DFT results

When solid hydrogen peroxide (HO) (biaxial ε∥ = +2.4%, (110) plane) is calculated with HSE06+D3, the calculated min. direct gap is 7.304 eV, the ΔE vs. the undeformed cell is 0.249 meV atom⁻¹ and the avg. in-plane stress (+ = tension) is 0.826 GPa.
When Mg4HgS2Se3 (No. 160) (under +3.6% shear between [11-20] and [0001]) is calculated with M06-SX, the calculated min. direct gap is 1.895 eV.
When In4GeSb2Te (No. 121) is calculated with DFT-HSE06, the calculated min. direct gap is 0.292 eV.
When SnO2 (C2/m) is calculated with r2SCAN+SOC, the calculated min. direct gap is 2.502 eV. When SnO2 (rutile, P42/mnm) is measured, the band gap is 3.6 eV (single crystal).
When LaSc2Ga2N5 (No. 166) is calculated with DD-r2SCANH, the calculated min. direct gap is 1.661 eV.
When CaGe4O9 (No. 5) (biaxial ε∥ = -1%, (010) plane) is calculated with SCAN+rVV10, the calculated min. direct gap is 3.861 eV.
When BaSi4O9 (C2) is calculated with evGW@r2SCAN, the calculated min. direct gap is 7.774 eV.
When CsHF2 (caesium bifluoride) (No. 166) is calculated with DFT-r2SCAN, the calculated min. direct gap is 7.143 eV.
When In2Al3As4Sb (Cm) is calculated with GW (G0W0@HSE06), the calculated min. direct gap is 1.752 eV.
We ran DFT (LDA) on LiBiF6 (lithium hexafluorobismuthate) (No. 149) and found that its calculated min. direct gap is 2.783 eV.
When AuCNS (No. 160) is calculated with HLE17, the calculated min. direct gap is 2.868 eV.
When InAl2N3 (No. 119) (+3% [110] uniaxial strain) is calculated with DFT-HSE06, the calculated min. direct gap is 2.837 eV.
When Sb4S5 (No. 4) is calculated with HSE06+D3(BJ), the calculated min. direct gap is 2.204 eV.
When hexagonal boron nitride (under +3.6% shear between [11-20] and [0001]) is calculated with SCAN, the calculated min. direct gap is 5.048 eV. Experiment gives BN (hexagonal (layered), P63/mmc) a smallest direct gap of 6.42 eV (film, 300 K, photocurrent excitation spectroscopy).
We ran DFT-r2SCAN on SrCaZr2N4 (P4mm) (on the lattice of SrCaTi2N4) and found that its calculated min. direct gap is 1.536 eV.
We ran DFT (LDA) on LuCuO2 (P63/mmc) and found that its calculated min. direct gap is 2.414 eV.